| crystal | symmetry | case | method | remark | result | expt. |
|---|---|---|---|---|---|---|
| Ba3ZrTi2O9 | P4mm | (001) in-plane biaxial strain of -2% | DFT-PBEsol | - | mean atomic volume 13.1 Å3/atom | - |
| ReSSe | - | 2D slab | DFT-PBE | - | WF 4.29 eV | - |
| In2Ga2AlAs5 | Imm2 | (001) in-plane biaxial strain of +2.4% | PET-MAD-S 1.6 (machine-learned potential) | - | mean atomic volume 25.6 Å3/atom | - |
| HfIr2 | Fd-3m | - | PET-OMat-S (machine-learned potential) | without LO-TO splitting | highest phonon wavenumber at q = 0 (without LO–TO splitting) 256 cm⁻¹ | - |
| zinc-blende AlN | - | - | PBEsol+D3(BJ) | - | mean atomic volume 10.3 Å3/atom | AlN (P63mc): volume 10.43 Å³/atom (diffraction) |
| SrSnTi2O6 | P4/mmm | - | SevenNet-l3i5 (machine-learned potential) | without LO-TO splitting | highest phonon wavenumber at q = 0 (without LO–TO splitting) 684 cm⁻¹ | - |
| La4Zr3O12 | R-3 | (0001) in-plane biaxial strain of -1% | DFT-PBEsol | - | m_e* 1.36 m_e | - |
| PtAgCuGa | Pmmm | - | SevenNet-l3i5 (machine-learned potential) | - | mean atomic volume 15.0 Å3/atom | - |
| W2S3Te | Imm2 | - | PBE+D3(BJ) | - | ρ_calc 8.508 g/cm³; average nearest-neighbor distance 2.459 angstrom; a 3.238 angstrom; b-axis lattice constant 25.59 angstrom; c-axis length 5.572 angstrom; ⟨d_NN⟩ (W site, 6-fold coordination) 2.489 angstrom | - |
| CsCdF2I | Pmmm | (001) in-plane biaxial strain of +1% | PBE0@PBE | - | theoretical bandgap energy 3.91 eV | - |
| CrVS4 | P2/m | +1% biaxial strain in the (001) plane | PBE+D3(BJ) | - | near-Fermi-level density of states (DOS, window half-width ≈ 0.2 eV) 0.587 states/eV per atom; spin polarization ratio near the Fermi energy -8.32 %; largest on-site spin moment 2.018 μ_B; energy difference ΔE with respect to the unstrained lattice 1.520 meV/atom; mean in-plane stress (negative in compression) 1.435 GPa | - |
| Cd7ZnSe8 | P3m1 | - | DFT (LDA) | doubtful: it includes the strain energy of another functional's geometry | enthalpy of formation -0.53 eV/atom | - |